Computed values

We ran a calculation of effective masses (r2SCAN on HSE06's structure, without spin-orbit coupling) on Sr4SnS5 (space group Imm2) and found that its separation ΔE between the top valence band and the next lower band at the hole band edge is 2.19 eV, its closest approach in energy of the next band to the lowest conduction band in the vicinity of the CBM is 1.46 eV, its smallest energy separation to the next band among states near the valence band maximum is 2.05 eV and its larger of mean m_e* and mean m_h* at the r²SCAN level is 0.36 m_e.
When full-Heusler ScPt2Sn is calculated with r2SCAN meta-GGA, the magnetic moment per atom is 0.00 Bohr magnetons per atom.
We ran r2SCAN+D4 on alpha-molybdenum ditelluride and found that its mean atomic volume is 25.9 Å3/atom. Experiment gives it a volume of 24.96 Å³/atom (diffraction).
We ran G0W0 from r2SCAN on InHfTaN4 (space group Ima2) (start: r²SCAN) and found that its smallest direct quasiparticle gap from G0W0 on top of r2SCAN is 1.70 eV and its offset of the smallest direct gap above the band gap in G0W0 starting from r2SCAN is 0.00 eV.
We ran r2SCAN meta-GGA on HfGeTe (space group P4/nmm) and found that its mean atomic volume is 23.7 Å3/atom. Experimentally, it has a volume of 21.22 Å³/atom (diffraction).
We ran r2SCAN, from the optical spectrum on BaAl2Si2 (space group I4/mmm) and found that its ħω_p (Drude) is 2.93 eV.
We ran r2SCAN meta-GGA on Cu2MgHfSe4 (space group Pm) and found that its magnetic moment per atom is 0.00 Bohr magnetons per atom.
We ran HSE06 hybrid DFT on GaSbO4 (space group P-421m) and found that its magnetic moment per atom is 0.00 Bohr magnetons per atom.
When rock-salt CdS (space group Fm-3m) is calculated with r2SCAN meta-GGA, the ρ is 5.92 g/cm³, the formation energy ΔE_cp relative to the most competing phases is 80 meV per atom and the cohesive energy of the solid is 2.74 eV per atom. When CdS (P63mc) is measured, the cohesive energy is 2.84 eV per atom (heats of formation). When CdS (phase not stated) is measured, the density is 4.82 g/cm³ (single crystal, hexagonal, class 6mm).
We ran r2SCAN meta-GGA on K9Ca3Rh4Si4 (space group P4/nmm) and found that its minimum plasma frequency over polarization directions is 2.39 eV, its solar absorptance of a flat surface is 41 %, its plasmonic figure of merit −ε′/ε″ at 633 nm is 1.00, its R at 633 nm is 53 %, its visible light transmittance of a film 10 nm thick is 73 % and its variation of reflectance R with polarisation at 633 nm is 33 points.
When Na4HgSb2 (space group R-3m) is calculated with r2SCAN+rVV10, the formation energy per atom is -0.44 eV per atom.
When Na3Mg(CO3)2Cl (space group Fd-3) is calculated with HSE06 hybrid DFT, the theoretical bandgap energy is 6.05 eV.
We ran r2SCAN, from the optical spectrum on LiTiPd2 (space group Fm-3m) and found that its ħω_p (Drude) is 5.57 eV.
When AgGeBr3 (space group R3c) is calculated with r2SCAN+rVV10, the mean atomic volume is 27.7 Å3/atom.
We ran r2SCAN meta-GGA on TiNiSi-type LaPtSn (space group Pnma) and found that its electron group velocity at the Fermi surface is 3.45 10⁵ m/s.
We ran r2SCAN meta-GGA on Ir4GeP (space group P4/mmm) and found that its mean atomic volume is 15.0 Å3/atom.